| crystal | symmetry | system | theory | volume [Å³/atom] | lab value |
|---|---|---|---|---|---|
| tetragonal GaAuBa2Br8 | P4mm, no. 99 | - | PBE+D3(BJ) | 32.0 | - |
| L12 Cu3Ag | Pm-3m | -1% biaxial strain in the (001) plane | AM05 | 12.6 | - |
| orthorhombic CoGdGeSi2 | Cmmm, no. 65 | - | PBE+U | 17.3 | - |
| trigonal MoWSSe3 | P3m1, no. 156 | -1.5% biaxial strain parallel to (0001) | PET-MAD-S 1.6+D3(BJ) (machine-learned potential) | 19.4 | - |
| tetragonal HfAl2PbO6 | I-42m, no. 121 | under 10 GPa | PBE | 10.1 | - |
| hexagonal ordered W0.5Mo0.5N | P6_3/mmc, no. 194 | - | PBEsol | 9.9 | - |
| tetragonal Zn3STe2 | I4/mmm, no. 139 | - | PET-OMAD-S (machine-learned potential) | 20.8 | - |
| cubic ThB6 (thorium hexaboride) | Pm-3m, no. 221 | - | r2SCAN | 9.9 | volume 9.94 Å³/atom (diffraction) |
| θ-tantalum mononitride | P-6m2, no. 187 | - | optB88-vdW | 11.0 | volume 10.78 Å³/atom (diffraction) |
| cubic Na2O (disodium oxide) | Pn-3m, no. 224 | - | vdW-DF-C09 | 21.1 | Na2O (Fm-3m): volume 14.25 Å³/atom (diffraction) |
| orthorhombic ZrHfCr2N4 | Cmmm, no. 65 | -3% biaxial strain parallel to (001) | SevenNet-l3i5 (machine-learned potential) | 10.5 | - |
| trigonal ordered Sn0.5Ge0.25Si0.25 | P3m1, no. 156 | under 4.5 GPa | LAK | 27.4 | - |
| hexagonal InAgPCl | P-6m2, no. 187 | under 2 GPa | PBE | 25.3 | - |
| orthorhombic MnY2BaO5 | Immm, no. 71 | - | PBEsol | 13.7 | - |
| orthorhombic LiC | Immm, no. 71 | -1.5% biaxial strain parallel to (100) | LDA | 10.7 | unstrained LiC (Immm): volume 11.99 Å³/atom (diffraction) |
| 2H-CuAlO2 | P63/mmc | - | PBEsol | 9.9 | volume 9.99 Å³/atom (diffraction) |
| trigonal MnCo2Fe3 | P-3m1, no. 164 | +2% biaxial strain parallel to (10-10) | MEAM (force field) | 12.0 | - |
| rhombohedral CuGaInO4 | R3m, no. 160 | -1.5% strain applied along the [11-20] axis | PET-OMat-S (machine-learned potential) | 12.0 | - |
| CuAu-I ordered Ga0.5In0.5As | - | +0.5% biaxial strain parallel to (001) | PBEsol | 25.5 | - |
| cubic MnAgK2F6 | Fm-3m, no. 225 | - | PBE+U | 16.2 | - |
| hexagonal Nb5HfN6 | P-6m2, no. 187 | - | PBEsol | 10.6 | - |
| hexagonal CdPbS2 | P-6m2, no. 187 | - | rVV10 | 31.9 | - |
| monoclinic Ni2PI | Cm, no. 8 | +3.6% biaxial strain parallel to (001) | PET-MAD-S 1.6 (machine-learned potential) | 18.4 | - |
| orthorhombic FeCo | Cmmm, no. 65 | +0.75% strain applied along the [001] axis | LDA | 10.7 | unstrained FeCo (Pm-3m): volume 11.66 Å³/atom (diffraction) |